Computed values

K2AlF5 in P4/mmm by HSE06 → density 2.501 g/cm³, mean distance to the nearest neighbour 2.059 Å, lattice constant a 5.987 Å, lattice constant c 3.707 Å, mean distance from the K site to its 10 nearest neighbours 2.865 Å [observed: a = 5.97, c = 3.7 Å (Cs2MnF5 structure type, tetragonal, powder); K2AlF5 (K2AlF5-3, orthorhombic Pbcn): density = 2.97 g/cm³ (single crystal, 293 K, X-ray density, single-crystal X-ray diffraction)]
YTiN2 in R-3m by PET-OMat-S (machine-learned potential) → formation energy -1.7 eV/atom